DFT results

We ran PBE+U on ordered Mg₀.₄Zn₀.₆Te (010) in No. 160 (6.6 Å thin film) (remark: doubtful: it includes the strain energy of another functional's geometry) and found that its surface energy γ is 0.3 J/m².
When CdZnW₂O₈ in No. 3 is calculated with DFT-PBEsol (remark: doubtful), the hole eff. mass (directional harmonic avg.) is 1.068 m0.
When VCoAg (100) in No. 44 (4.4 Å thin film) is calculated with DFT-PBE (remark: doubtful), the surface energy γ is 1.8 J/m².
We ran DFT-HSE06 on an atomically thin sheet of BiSbTe₃ in No. 12 (2L) and found that its EA is 4.3 eV.
We ran rev-vdW-DF2 on an atomically thin sheet of PbGeS₃ in No. 14 (1-layer) and found that its energy of cleavage is 0.4 J/m².
When a neutral I vacancy in NaI in Fm-3m (32-atom cell) is calculated with DFT-PBEsol, the average nearest-neighbor outward relaxation at the defect site is -0.072 angstrom and the max. displacement of host atoms is 0.072 angstrom.
We ran PW91 on a film with its surfaces parallel to the (101̄0) planes of WN (t ≈ 8 Å, outermost W atoms replaced with Ta) and found that its density of states N(E) averaged over approximately EF ± 0.2 eV is 0.671 states/eV per atom.
When Ti₄C₃N (112̄0) in No. 166 (4.5 Å thin film) is calculated with DFT-r2SCAN, the work function φ is 3.9 eV.
When C40 HfSn₂ (0001) (12.6 Å thin film) is calculated with DFT-r2SCAN, the work function φ is 4.0 eV.
When Nd₂CuO₄ in No. 139 is calculated with DFT-PBEsol, the lattice constant a is 3.892 angstrom, the c-axis lattice parameter is 11.75 angstrom, the volumetric mass density is 7.765 g/cm^3, the ⟨dNN⟩ is 2.146 angstrom and the shortest nearest-neighbor distance is 1.946 angstrom. In experiments on Nd2CuO4 (I4/mmm), a = 3.94, c = 12.15 Å (tetragonal) and the density is 7.3 g/cm³ (tetragonal).
When ordered TiSi₀.₅Ge₁.₅ (100) in No. 5 (8.7 Å thin film) is calculated with DFT-PBE, the work function φ is 4.2 eV.
When In₃P₂Sb (112̄0) in No. 156 (4.3 Å thin film) is calculated with revPBE, the VBM depth below vacuum is 5.0 eV.
We ran rev-vdW-DF2 on Ba₂N in No. 166 (remark: doubtful: it includes the strain energy of another functional's geometry) and found that its ΔEf is -0.6 eV per atom.
When Mg (001) in No. 225 (15.8 Å thin film) is calculated with DFT-PBE, the surface energy γ is 0.7 J/m². Measurements on Mg (P63/mmc) find a mean surface energy of 0.79 J/m².
We ran vdW-DF-C09 on ordered TiGe₀.₅Si₁.₅ (100) in No. 5 (8.5 Å thin film) (remark: doubtful: it includes the strain energy of another functional's geometry) and found that its surface energy γ is 2.1 J/m².
When the C_{N} defect (next to 3 Al and 3 Y) in YInAlN₃ in No. 156 (1/12 substitution) is calculated with DFT-PBE, the calculated width of the largest electronic gap close to EF is 0.895 eV and the calculated E_LUMO − E_HOMO is 0.000 eV.
We ran DFT-PBE on TaW in No. 65 and found that its density of states N(E) averaged over approximately EF ± 0.4 eV is 0.732 states/eV per atom.
We ran DFT-PBE on AlN in No. 225 and found that its bulk modulus B0 is 247 GPa. Experiment gives it a bulk modulus of 295 GPa (powder, diamond anvil cell equation of state).
We ran DFT (LDA) on a neutral Zr vacancy (site 2 of 2) in Zr3NbO8 in Pmm2 (24-atom cell, from the pure elements) and found that its defect formation enthalpy ΔHf is 9.0 eV.
We ran DFT-r2SCAN on FePtNi₂ (110) in No. 47 (4.2 Å thin film) (remark: doubtful: it includes the strain energy of another functional's geometry) and found that its surface energy γ is 1.9 J/m².
When rhombohedral Sb (112̄0) (4.4 Å thin film) is calculated with PBEsol+D3(BJ), the density of states N(E) averaged over approximately EF ± 0.2 eV is 0.292 states/eV per atom.
When the (100) surface of marcasite-type RuAs2 in Pnnm (5.4 Å film) is calculated with DFT (LDA) (remark: doubtful: it includes the strain energy of another functional's geometry), the surface energy γ is 2.4 J/m².
When the neutral V_{In} defect in InGaCuO₄ in No. 160 (28-site supercell) is calculated with HSEsol, the total magnetization of the cell is 1 Bohr magnetons and the largest local spin magnetic moment μ_spin is 0.710 Bohr magnetons.
When CuSn₄ in No. 68 is calculated with DFT-PBEsol, the lattice constant a is 6.281 angstrom, the length of lattice vector b is 11.80 angstrom, the c-axis lattice parameter is 6.271 angstrom, the volumetric mass density is 7.693 g/cm^3, the ⟨dNN⟩ is 2.752 angstrom and the shortest nearest-neighbor distance is 2.752 angstrom.
We ran DFT-r2SCAN on a neutral Te interstitial in tetragonal TlInTe2 in I4/mcm (32-atom cell) and found that its max. displacement of host atoms is 0.918 angstrom.
We ran MACE-MPA-0 (machine-learned potential) on Li₁₂Cl₉I₂Br in No. 12 and found that its bulk modulus B0 is 28 GPa.
We ran PBE+D3(BJ) on tolbachite (CuCl2) in C2/m and found that its average spacing between adjacent layers is 5.701 angstrom.
When MnP-type PdSi (010) in No. 62 (8.6 Å thin film) is calculated with DFT-r2SCAN, the work function φ is 4.8 eV.
We ran DFT-PBEsol on the (010) surface of Mg3ZnCd2Te6 in Cm (13.6 Å film) and found that its VBM depth below vacuum is 5.5 eV.
When Bi substituting for W (next to 2 Mo and 6 W) in TaW5Mo2 in Pm (1 in 20) is calculated with DFT-PBEsol, the lattice constant a is 2.758 angstrom, the length of lattice vector b is 4.482 angstrom, the c-axis lattice parameter is 10.40 angstrom, the mean distance between the dopant and its 8 nearest neighbours is 2.824 angstrom and the relative change in mean atomic volume is 1.343 %.
We ran LAK on the Ge_{Ga} defect in ordered Sc₀.₅Ga₀.₅N in No. 166 (1/7 substitution) (remark: doubtful) and found that its total magnetization of the cell is 0.340 Bohr magnetons and its largest local spin magnetic moment μ_spin is 0.037 Bohr magnetons.
When InGa₃As₂Sb₂ (112̄0) in No. 156 (10.7 Å thin film) is calculated with DFT-PBE, the calculated band gap Eg is 0.6 eV.